zinc-blende boron arsenide | r2SCAN+D3 | elastic constant C33: 295 GPa | elastic constant C44: 161 GPa | elastic constant C66: 161 GPa [expt.: C44 149 GPa (cubic, single crystal, 298 K)]
Sr$_2$(VO)$_3$(SeO$_3$)$_5$ (No. 62) | r2SCAN+D4 | formation energy: -1.87 eV/atom
orthorhombic SrPbO3 (Pnma) | r2SCAN+rVV10 | lattice constant a: 5.992 Å | lattice constant b: 8.326 Å | lattice constant c: 5.854 Å [expt.: a = 5.952 Å (14 K, powder XRD, on the paper's own axes)]
scheelite-type BaMoO4 (I41/a) | PBE+U, under hydrostatic pressure | bulk modulus: 55 GPa [expt.: bulk modulus 56 GPa (scheelite, high-pressure synchrotron powder X-ray diffraction)]
1T-TiTe2 (P-3m1) | DFT-LDA | volume: 24.6 Å³/atom [expt.: volume 26.76 Å³/atom (diffraction)]
cobalt(II,III) oxide (Co$_3$O$_4$) (No. 227) | LAK | spin moment of Co: 2.45 μB [expt.: ordered moment 3.02 μB (normal spinel, for Co)]
trimanganese silicide (Mn$_3$Si) (No. 225) | r2SCAN+D3 | formation energy: -0.26 eV/atom [expt.: formation enthalpy -136.8 kJ/mol]
austenitic Ni$_2$MnGa | GGA-PBE | magnetic moment: 1.03 μB/atom [expt.: saturation moment per atom 1.05 μB]